{"formula": "Zr4HfSiN2", "sg": "P-6m2, #187", "case": "+2.4% (0001) biaxial strain, out-of-plane dimension fixed", "xc": "r²SCAN+SOC", "electronic DOS in a window of about ±0.2 eV centered on the Fermi energy [states/eV per atom]": 0.625, "strain energy [meV/atom]": 20.39, "mean biaxial stress (tension positive) [GPa]": 7.692}
{"formula": "PuIr3B2", "sg": "P6/mmm, #191", "case": "+2.4% (0001) biaxial strain, out-of-plane dimension fixed", "xc": "DFT-LDA", "electronic DOS in a window of about ±0.2 eV centered on the Fermi energy [states/eV per atom]": 1.250, "degree of spin polarisation around E_F [%]": 90.72, "largest local magnetic moment (spin contribution) [μB]": 4.838}
{"formula": "CoPt4", "sg": "I4/mmm, #139", "case": "+1.6% (001) biaxial strain", "xc": "r²SCAN-L", "electronic DOS in a window of about ±0.2 eV centered on the Fermi energy [states/eV per atom]": 1.386, "degree of spin polarisation around E_F [%]": -21.68, "largest local magnetic moment (spin contribution) [μB]": 2.066, "mean biaxial stress (tension positive) [GPa]": 4.252}
{"formula": "Cr2Au3Cu", "sg": "P4/mmm, #123", "xc": "OFR2", "remark": "not the ground state", "electronic DOS in a window of about ±0.2 eV centered on the Fermi energy [states/eV per atom]": 0.675, "degree of spin polarisation around E_F [%]": 45.89, "largest local magnetic moment (spin contribution) [μB]": 3.533}
{"formula": "Cu2ZnPbS2Se2", "sg": "Fmm2", "xc": "r²SCAN+rVV10", "electronic DOS in a window of about ±0.2 eV centered on the Fermi energy [states/eV per atom]": 0.283}
{"formula": "ZnGa3", "sg": "Cmmm, #65", "xc": "r2SCAN meta-GGA", "electronic DOS in a window of about ±0.2 eV centered on the Fermi energy [states/eV per atom]": 0.307, "avg. Fermi velocity v_F [10⁵ m/s]": 13.43}
{"formula": "Pt3Al", "sg": "Pm-3m", "case": "+2% biaxial strain in the (111) plane", "xc": "HSE06 hybrid DFT", "electronic DOS in a window of about ±0.2 eV centered on the Fermi energy [states/eV per atom]": 0.487, "avg. Fermi velocity v_F [10⁵ m/s]": 5.481}
{"formula": "ZrTi2N", "sg": "Cmmm, #65", "xc": "MS-B86bl", "electronic DOS in a window of about ±0.2 eV centered on the Fermi energy [states/eV per atom]": 0.435, "avg. Fermi velocity v_F [10⁵ m/s]": 3.658}
{"formula": "Ca2Ni2O5", "sg": "P4/mmm, #123", "case": "+3.6% (110) biaxial strain", "xc": "SCAN", "electronic DOS in a window of about ±0.2 eV centered on the Fermi energy [states/eV per atom]": 0.135}
{"formula": "CsKMgPb", "sg": "Ama2, #40", "xc": "SCAN+rVV10", "electronic DOS in a window of about ±0.2 eV centered on the Fermi energy [states/eV per atom]": 0.332}
{"formula": "La4Zn2In", "sg": "R-3m", "xc": "DFT-LDA", "electronic DOS in a window of about ±0.2 eV centered on the Fermi energy [states/eV per atom]": 1.025}
{"formula": "EuCu2Si2", "sg": "I4/mmm, #139", "case": "under an applied pressure of 16 GPa", "xc": "DFT (PBEsol)", "electronic DOS in a window of about ±0.2 eV centered on the Fermi energy [states/eV per atom]": 1.154, "degree of spin polarisation around E_F [%]": 75.79, "largest local magnetic moment (spin contribution) [μB]": 6.340}
{"formula": "PtAg5", "sg": "P-62m, #189", "xc": "r2SCAN meta-GGA", "electronic DOS in a window of about ±0.2 eV centered on the Fermi energy [states/eV per atom]": 0.292}
{"formula": "PbRhF6", "sg": "R-3m, #166", "case": "lattice parameters set to BaRhF6 values", "xc": "r2SCAN meta-GGA", "electronic DOS in a window of about ±0.2 eV centered on the Fermi energy [states/eV per atom]": 0.707, "degree of spin polarisation around E_F [%]": -99.73, "largest local magnetic moment (spin contribution) [μB]": 0.675}
{"formula": "Co2Au3In2Bi", "sg": "Pmm2, #25", "case": "under an applied pressure of 12 GPa", "xc": "DFT-LDA", "electronic DOS in a window of about ±0.2 eV centered on the Fermi energy [states/eV per atom]": 0.741, "degree of spin polarisation around E_F [%]": -37.25, "largest local magnetic moment (spin contribution) [μB]": 0.674}
{"formula": "MnRhCoSi", "sg": "F-43m, #216", "case": "-1% (001) biaxial strain", "xc": "r2SCAN meta-GGA", "electronic DOS in a window of about ±0.2 eV centered on the Fermi energy [states/eV per atom]": 0.236, "avg. Fermi velocity v_F [10⁵ m/s]": 6.753, "degree of spin polarisation around E_F [%]": 94.55, "largest local magnetic moment (spin contribution) [μB]": 3.522, "orbital contribution to the magnetic moment of the most magnetic element [μB]": 0.016, "strain energy [meV/atom]": 2.270}
{"formula": "Mn2Sn", "sg": "P-62m", "case": "no spin", "xc": "vdW-DF-cx", "electronic DOS in a window of about ±0.2 eV centered on the Fermi energy [states/eV per atom]": 1.709}
{"formula": "Zr4WMn5", "sg": "P4/mmm", "case": "on the lattice of Ti4WMn5", "xc": "WC", "electronic DOS in a window of about ±0.2 eV centered on the Fermi energy [states/eV per atom]": 0.833, "degree of spin polarisation around E_F [%]": -7.43, "largest local magnetic moment (spin contribution) [μB]": 0.265}
{"formula": "Ag7In", "sg": "Fmmm, #69", "case": "lattice parameters set to Ag7Al values", "xc": "HSE06 hybrid DFT", "electronic DOS in a window of about ±0.2 eV centered on the Fermi energy [states/eV per atom]": 0.213}
{"formula": "HfZrIr6B", "sg": "F-43m, #216", "case": "+3% (001) biaxial strain", "xc": "AM05", "electronic DOS in a window of about ±0.2 eV centered on the Fermi energy [states/eV per atom]": 0.424}
{"formula": "ScSb (scandium antimonide)", "sg": "Pm-3m, #221", "xc": "r2SCAN meta-GGA", "electronic DOS in a window of about ±0.2 eV centered on the Fermi energy [states/eV per atom]": 1.038}
{"formula": "NiAuAgIn2", "sg": "P3m1, #156", "case": "uniaxial ε_[11-20] = -3%, ε_⊥ = 0", "xc": "DFT (PBEsol)", "electronic DOS in a window of about ±0.2 eV centered on the Fermi energy [states/eV per atom]": 0.461, "strain energy [meV/atom]": 7.863, "uniaxial tensile stress (negative in compression) [GPa]": -4.470}
{"formula": "Cr2GaN", "sg": "R-3m", "xc": "r2SCAN meta-GGA", "electronic DOS in a window of about ±0.2 eV centered on the Fermi energy [states/eV per atom]": 0.339, "avg. Fermi velocity v_F [10⁵ m/s]": 4.091, "degree of spin polarisation around E_F [%]": 3.65, "largest local magnetic moment (spin contribution) [μB]": 2.571, "total-energy difference E − E_P63/mmc [meV/atom]": 11.95, "expt.": "Cr2GaN (P63/mmc): ordered moment 1.56 μB (for Cr, 6 K, neutron powder diffraction)"}
{"formula": "SrLaGa8", "sg": "C2/m, #12", "case": "+1.5% (001) biaxial strain, out-of-plane dimension fixed", "xc": "r2SCAN meta-GGA", "electronic DOS in a window of about ±0.2 eV centered on the Fermi energy [states/eV per atom]": 0.279}
{"formula": "anti-CdI2-type tantalum hemicarbide", "case": "applied [1-100]–[0001] shear of +3.38%", "xc": "MS2", "remark": "doubtful: the k-mesh, or the interpolation on it, may be too coarse", "electronic DOS in a window of about ±0.2 eV centered on the Fermi energy [states/eV per atom]": 0.242}
{"formula": "Mn3Cu", "sg": "Pmmn, #59", "case": "-0.75% uniaxial strain parallel to [001]", "xc": "DFT (PBEsol)", "remark": "doubtful", "electronic DOS in a window of about ±0.2 eV centered on the Fermi energy [states/eV per atom]": 1.054, "degree of spin polarisation around E_F [%]": 15.59, "largest local magnetic moment (spin contribution) [μB]": 1.095, "strain energy [meV/atom]": 2.514, "uniaxial tensile stress (negative in compression) [GPa]": -4.388}
{"formula": "RaSr2RhO5", "sg": "Immm, #71", "xc": "HSE06 hybrid DFT", "remark": "doubtful: the k-mesh, or the interpolation on it, may be too coarse", "electronic DOS in a window of about ±0.2 eV centered on the Fermi energy [states/eV per atom]": 0.116}
{"formula": "FeCo2Ge", "sg": "P4/mmm, #123", "xc": "vdW-DF", "electronic DOS in a window of about ±0.2 eV centered on the Fermi energy [states/eV per atom]": 0.790, "avg. Fermi velocity v_F [10⁵ m/s]": 2.549, "degree of spin polarisation around E_F [%]": -54.59, "largest local magnetic moment (spin contribution) [μB]": 2.674}
{"formula": "TaTi2", "sg": "Fd-3m, #227", "xc": "r2SCAN meta-GGA", "electronic DOS in a window of about ±0.2 eV centered on the Fermi energy [states/eV per atom]": 1.368, "degree of spin polarisation around E_F [%]": -13.32, "isotropic shear modulus μ (Hill approximation) [GPa]": 10.82, "E_VRH [GPa]": 31.63, "elastic tensor component C11 [GPa]": 180.9, "elastic tensor component C12 [GPa]": 117.1}
{"formula": "ordered W0.25Mo0.75", "sg": "P2/m, #10", "xc": "WC", "electronic DOS in a window of about ±0.2 eV centered on the Fermi energy [states/eV per atom]": 0.594, "avg. Fermi velocity v_F [10⁵ m/s]": 7.038}
{"formula": "Co3Ir2Si5", "sg": "C2/m, #12", "case": "-0.8% uniaxial strain parallel to [100]", "xc": "DFT (PBEsol)", "electronic DOS in a window of about ±0.2 eV centered on the Fermi energy [states/eV per atom]": 0.517, "strain energy [meV/atom]": 0.433, "uniaxial tensile stress (negative in compression) [GPa]": -1.324}
{"formula": "CrB3", "sg": "R-3m", "case": "on the lattice of WB3", "xc": "DFT (PBEsol)", "remark": "doubtful: the average over energy may be far from the value at the Fermi level itself, and can even change the other way", "electronic DOS in a window of about ±0.2 eV centered on the Fermi energy [states/eV per atom]": 0.415}